Computed values

Crystal & Symmetry & System & experiment & Theory & Remark & Magnetic moment per atom [μ_B/atom] \\
\hline
PtNi5 & P4/mmm & in the CoNi5 lattice & - & r²SCAN & - & 0.64 \\
LiRuF6 & P312 & - & - & MS2 & - & 0.38 \\
VSnO4 & Cmmm & - & - & GGA-PBEsol & - & 0.17 \\
YMn2Sn2 & I4/mmm & in the YMn2Ge2 lattice & - & r²SCAN & - & 1.36 \\
Sr2ScRuO6 & Fm-3m & - & - & HSE06 & not the ground state & 0.30 \\
Sm6Zn2CuAl3 & Cmmm & - & - & LDA & - & 2.95 \\
Co4PdPt3 & I4/mmm & - & - & HSEsol & doubtful: it relaxed to a cell whose proportions differ from the given one's by over 8% & 1.29 \\
LaTi2InC & P4/mmm & - & - & SCAN+rVV10 & - & 0.32 \\
Fe2CoSi & F-43m & in the Fe2CoGe lattice & unstrained Fe2CoSi (F-43m): saturation moment per atom = 1.3 μB (polycrystal, 1.8 K, SQUID magnetometry) & LDA & - & 1.29 \\
HfMnAu4 & C2/m & - & - & PBEsol+SOC & - & 0.71 \\
HfMn3P2 & I4mm & - & - & PBEsol+SOC & - & 1.13 \\
Pt7Ni2 & P-31m & (11-20) in-plane biaxial strain of +1.6% & - & HSE06 & - & 0.56 \\
La2Co2NiPtAs4 & C222 & - & - & optB88-vdW & - & 0.21 \\
LaCo2Al2B & P4/mmm & - & - & r²SCAN & - & 0.26 \\
FeGeN2 & P6_3/mmc & - & - & GGA-PBEsol & - & 0.43 \\
MnGa2Se4 (manganese selenogallate) & I-42m & - & - & HSE06 & - & 0.00 \\